Computed values

## strontium lead telluride Sr3PbTe4 (P4/mmm)
DFT-PBEsol results
bulk modulus K: 38 GPa

## arsenic nitride (Cm)
rev-vdW-DF2 results
remark: doubtful
c-axis length: 9.093 Å

## CsLi2Sb (R-3m)
DFT-r2SCAN results
volume per atom: 33 Å^3/atom

## Ta3Mo (P4/nmm)
MACE-MPA-0 (machine-learned potential) results
enthalpy of formation: -0.1 eV per atom

## Mn-Fe compound Mn5Fe (P-62m)
DFT-HSE06 results
computed energy band gap: 0.0 eV

## GeMg2Sb4Si (I-4)
AM05 results
remark: doubtful
static ε_r: 17

## Mg-La-Ti compound Mg6LaTi (P4/mmm)
DFT-PBEsol results
remark: not the ground state
single-crystal elastic constant C13: 29.99 GPa
single-crystal elastic constant C33: 59.63 GPa
single-crystal elastic constant C44: 43.81 GPa
VRH Poisson's ratio: 0.219
isotropic aggregate V_P: 5.129 km/s
transverse wave speed c_T in a polycrystalline solid: 3.077 km/s

## CoCu3Al2 (Cmmm)
r2SCAN+rVV10 results
volume per atom: 12 Å^3/atom

## Nb-Ru-Mn-Fe compound Nb3Ru6MnFe2 (Immm)
PBEsol+DMFT results
largest persistent d-electron local moment in the paramagnet: 3.795 μ_B
largest equal-time local magnetic moment of any d shell: 3.926 μ_B

## ZrAg2In4 (P4/mmm)
DFT-PBEsol results
remark: without LO-TO splitting
maximum zone-center phonon frequency (no LO-TO splitting): 192 cm-1

## tungsten(VI) oxide (Pm-3m)
DFT (LDA) results
volume per atom: 14 Å^3/atom
experimental value: WO3 (P21/c): volume = 13.24 Å³/atom (diffraction)

## Mg-Pd-Al compound Mg2Pd2Al (Immm)
EAM (force field) results
remark: doubtful: it relaxed to a cell whose proportions differ from the given one's by over 8%
volume per atom: 19 Å^3/atom